DFT results

HfNb2P in I-4, tetragonal | DFT (r2SCAN) | volume 17.2 Å³/atom
alpha-aluminum(III) oxide in R-3c, rhombohedral | hybrid DFT (HSE06) | volume 8.5 Å³/atom; vs experimental value: volume = 8.48 Å³/atom (diffraction)
CNI in R3m, rhombohedral | HSE06+D3 | volume 25.1 Å³/atom
Nb2Sb24O41 in P222, orthorhombic | DFT (r2SCAN) | volume 15.5 Å³/atom